Within HSE06 hybrid DFT, HfNi<sub>2</sub>B<sub>2</sub> in Fmmm is found to have a density of states within about 0.4 eV of the Fermi energy of 0.349 states/eV per atom.

Within r2SCAN meta-GGA, TaPt6Si4 in P-6m2 is found to have a density of states within about 0.4 eV of the Fermi energy of 0.399 states/eV per atom.

Zr3Hf2NbN6 in P3m1 was studied in DFT-LDA, where its density of states within about 0.4 eV of the Fermi energy equals 0.341 states/eV per atom.

Rh<sub>5</sub>Ni in P4/mmm was studied in rVV10, where its density of states within about 0.4 eV of the Fermi energy equals 1.528 states/eV per atom.

Within HSE03, YZnNiGe<sub>2</sub> in F222 is found to have a density of states within about 0.4 eV of the Fermi energy of 0.194 states/eV per atom.

VHfNbC3 in P-3m1 was studied in DFT-LDA, where its density of states within about 0.4 eV of the Fermi energy equals 0.379 states/eV per atom.

ordered Mg<sub>0.75</sub>Zn<sub>0.25</sub>ZrBi in I4mm was studied in r2SCAN meta-GGA, where its density of states within about 0.4 eV of the Fermi energy equals 0.426 states/eV per atom.

ZnHfSb in P4/nmm was studied in BEEF-vdW, where its density of states within about 0.4 eV of the Fermi energy equals 0.383 states/eV per atom.

Sc<sub>3</sub>Ti<sub>3</sub>Ru<sub>2</sub>Al<sub>4</sub> in I4/mmm was studied in WC, where its density of states within about 0.4 eV of the Fermi energy equals 0.818 states/eV per atom.

TiTa<sub>4</sub>NbC<sub>6</sub> in P3m1 was studied in rSCAN, where its density of states within about 0.4 eV of the Fermi energy equals 0.304 states/eV per atom.

Within DFT (PBEsol), NiAgIn<sub>2</sub> in P-3m1 is found to have a density of states within about 0.4 eV of the Fermi energy of 0.483 states/eV per atom and a highest phonon frequency at q = 0 for the cell used in the calculation of 230.2 1/cm.

TaNb<sub>3</sub>Pt in Cmmm was studied in r2SCAN meta-GGA, where its density of states within about 0.4 eV of the Fermi energy equals 1.008 states/eV per atom, its highest phonon frequency at q = 0 for the cell used in the calculation equals 237.2 1/cm and its enthalpy of mixing ΔH<sub>mix</sub> from the Fmmm end members Ta<sub>4</sub>Pt and Nb<sub>4</sub>Pt equals 1.997 meV atom⁻¹.

Within DFT-LDA, MnNi in Pmma (same cell size and shape as MnPt) is found to have a density of states within about 0.4 eV of the Fermi energy of 0.928 states/eV per atom and a maximum local spin moment of 3.540 μ_B.

Within HSE06 hybrid DFT, MnCo2Ga3 in P4/mmm (remark: doubtful: the cell isn't fully relaxed) is found to have a density of states within about 0.4 eV of the Fermi energy of 0.341 states/eV per atom, an electron spin polarization in an energy window around E<sub>F</sub> of -41.29 % and a maximum local spin moment of 4.149 μ_B.

Within HSE06+D3(BJ), VZr<sub>2</sub>Se<sub>5</sub>S in Cm is found to have a density of states within about 0.4 eV of the Fermi energy of 0.115 states/eV per atom, an electron spin polarization in an energy window around E<sub>F</sub> of 70.13 % and a maximum local spin moment of 1.149 μ_B.

TiSe (titanium monoselenide) in Pm-3m was studied in SG4, where its density of states within about 0.4 eV of the Fermi energy equals 0.711 states/eV per atom.

GaSb (gallium antimonide) in Pa-3 was studied in DFT (PBEsol), where its density of states within about 0.4 eV of the Fermi energy equals 0.216 states/eV per atom.

Within HSE06 hybrid DFT, NbW3 in Pm-3n is found to have a density of states within about 0.4 eV of the Fermi energy of 0.569 states/eV per atom, a highest phonon frequency at q = 0 for the cell used in the calculation of 259.1 1/cm and a ΔH<sub>mix</sub> from the Pm-3n end members W and Nb of 75.52 meV atom⁻¹.

ordered Mo<sub>0.5</sub>W<sub>0.5</sub>Rh<sub>2</sub>Cu in Cmmm was studied in optB88-vdW, where its density of states within about 0.4 eV of the Fermi energy equals 0.594 states/eV per atom and its enthalpy of mixing ΔH<sub>mix</sub> from the I4/mmm end members WRh<sub>2</sub>Cu and MoRh<sub>2</sub>Cu equals -0.817 meV atom⁻¹.

pyrochlore Lu<sub>2</sub>V<sub>2</sub>O<sub>7</sub> in Fd-3m (at 3 GPa) was studied in DFT (PBEsol), where its density of states within about 0.4 eV of the Fermi energy equals 0.477 states/eV per atom, its electron spin polarization in an energy window around E<sub>F</sub> equals 97.61 % and its maximum local spin moment equals 0.859 μ_B. In the lab, Lu2V2O7 (Fd-3m) at ambient pressure shows an ordered moment of 0.95 μB (powder, for V, 5 K, SQUID saturation moment per V).

CuAgGaAlO<sub>4</sub> in I-4 was studied in vdW-DF, where its density of states within about 0.4 eV of the Fermi energy equals 0.611 states/eV per atom.

Within r²SCAN+D3(BJ), NbSn<sub>3</sub>S<sub>8</sub> in P-3m1 is found to have a density of states within about 0.4 eV of the Fermi energy of 0.287 states/eV per atom.

Hf<sub>6</sub>Al<sub>3</sub>CN<sub>2</sub> in C2/m was studied in HISS, where its density of states within about 0.4 eV of the Fermi energy equals 0.227 states/eV per atom.

Within DFT (PBEsol), HfSi<sub>5</sub>C<sub>4</sub>Ge<sub>2</sub> in P3m1 is found to have a density of states within about 0.4 eV of the Fermi energy of 0.246 states/eV per atom.

ordered Ti<sub>2</sub>BiSb<sub>2.5</sub>As<sub>0.5</sub> in Amm2 ((010) in-plane biaxial strain of -2.4%) was studied in r2SCAN meta-GGA, where its density of states within about 0.4 eV of the Fermi energy equals 0.376 states/eV per atom, its E<sub>strained</sub> − E<sub>unstrained</sub> equals 15.40 meV atom⁻¹ and its average in-plane stress (tensile positive) equals -4.880 GPa.

Within MGGAC, FePtNi<sub>10</sub> in C2/m (-2.4% uniaxial strain parallel to [010]) is found to have a density of states within about 0.4 eV of the Fermi energy of 0.712 states/eV per atom, an electron spin polarization in an energy window around E<sub>F</sub> of -61.68 % and a maximum local spin moment of 3.261 μ_B.

NaCl-type indium monotelluride was studied in DFT (PBEsol), where its density of states within about 0.4 eV of the Fermi energy equals 0.406 states/eV per atom.

Hf<sub>2</sub>RuTiO<sub>8</sub> in Cmmm (same cell size and shape as Hf<sub>2</sub>ZrTiO<sub>8</sub>) was studied in DFT (PBEsol), where its density of states within about 0.4 eV of the Fermi energy equals 0.291 states/eV per atom, its electron spin polarization in an energy window around E<sub>F</sub> equals -92.85 % and its maximum local spin moment equals 1.432 μ_B.

Within HSE06 hybrid DFT, Ca<sub>2</sub>Pd<sub>2</sub>Zn in C2/m is found to have a density of states within about 0.4 eV of the Fermi energy of 0.335 states/eV per atom.

WMoRuNi in P-1 was studied in DFT-LDA, where its density of states within about 0.4 eV of the Fermi energy equals 0.666 states/eV per atom.

Within r2SCAN meta-GGA, Si<sub>4</sub>GeC<sub>3</sub> in P-43m is found to have a density of states within about 0.4 eV of the Fermi energy of 0.144 states/eV per atom, a highest phonon frequency at q = 0 for the cell used in the calculation of 664.1 1/cm and an enthalpy of mixing ΔH<sub>mix</sub> from the F-43m end members SiC and SiGe of 424.7 meV atom⁻¹.

Within r2SCAN meta-GGA, WO<sub>2</sub> (tungsten dioxide) in P2<sub>1</sub>/c is found to have a density of states within about 0.4 eV of the Fermi energy of 0.146 states/eV per atom.